[GGA-PBEsol] Zr2SO3 (Pmn21): volume = 12 Å^3/atom
[PET-OMat-S (machine-learned potential)] thortveitite-type Cd2V2O7: volume = 15 Å^3/atom [experimental value: Cd2V2O7 (P-1): volume 12.79 Å³/atom (296 K, diffraction)]
[GGA-PBEsol] SnPbZrTiO6 (Imm2): volume = 13 Å^3/atom
[LDA] β-Co: volume = 10 Å^3/atom [experimental value: volume 11.13 Å³/atom (diffraction)]
[PET-MAD-S 1.6 (machine-learned potential)] Sn2SiGe3 (P3m1): volume = 27 Å^3/atom
[LDA] alpha-AgF2 (Pbca): volume = 13 Å^3/atom [experimental value: volume 13.80 Å³/atom (diffraction)]
[MACE-MPA-0 (machine-learned potential)] Nb2AsPO10 (P-4m2): volume = 13 Å^3/atom
[GGA-PBEsol] In2AlPAs2 (Pm): volume = 25 Å^3/atom
[PET-OMAD-S (machine-learned potential)] LaPd2Al2 (P4/nmm): volume = 19 Å^3/atom
[GGA-PBEsol] BaAl4 (I4/mmm): volume = 23 Å^3/atom
[rigid-ion Morse (force field)] Li2CaSiO4 (I-42m): volume = 10 Å^3/atom [experimental value: volume 10.33 Å³/atom (diffraction)]
[GGA-PBEsol] hexagonal TaSi2: volume = 14 Å^3/atom [experimental value: volume 14.47 Å³/atom (diffraction)]
[LDA] CuPt-ordered GaInSb2 (R3m): volume = 31 Å^3/atom
[PET-OMat-S (machine-learned potential)] α-ZrSi (Pnma): volume = 18 Å^3/atom [experimental value: volume 17.41 Å³/atom (diffraction)]
[LDA] ordered W0.5Mo0.5O2 (Cm): volume = 11 Å^3/atom
[r2SCAN+D3(BJ)] CdCl2-type CdBr2 (R-3m): volume = 29 Å^3/atom
[LDA] c-BP: volume = 11 Å^3/atom [experimental value: volume 11.68 Å³/atom (diffraction)]
[GGA-PBE] HfSiC2 (R3m): volume = 13 Å^3/atom
[GGA-PBE] Al4In2As5P (Cm): volume = 25 Å^3/atom
[GGA-PBEsol] Ta2WCN2 (Amm2): volume = 11 Å^3/atom
[MACE-MPA-0 (machine-learned potential)] Ba6SiGeO10 (I-42m): volume = 18 Å^3/atom
[GGA-PBEsol] ZrTaNbGa9 (Cm): volume = 16 Å^3/atom
[MACE-MPA-0 (machine-learned potential)] ordered MgS0.5Se0.5 (R3m): volume = 25 Å^3/atom
[GGA-PBEsol] Ca3NbO4 (Pm-3m): volume = 12 Å^3/atom
[LDA] wurtzite SnC: volume = 16 Å^3/atom
[GGA-PBEsol] In4Ga2PSb5 (P3m1): volume = 31 Å^3/atom
[r²SCAN] anyuiite (AuPb2): volume = 26 Å^3/atom [experimental value: volume 25.13 Å³/atom (diffraction)]
[rigid-ion Morse (force field)] MgSiO3 (R3c): volume = 9 Å^3/atom [experimental value: MgSiO3 (Pbca): volume 10.41 Å³/atom (diffraction)]
[GGA-PBEsol] SnGe3Se2Te2 (Cm): volume = 25 Å^3/atom
[PET-OMat-S (machine-learned potential)] ordered Ta0.5Nb0.5C (C2): volume = 12 Å^3/atom
[GGA-PBEsol] Cs2O6BrCl (Cm): volume = 19 Å^3/atom
[SevenNet-l3i5 (machine-learned potential)] SnWO5 (Cm): volume = 13 Å^3/atom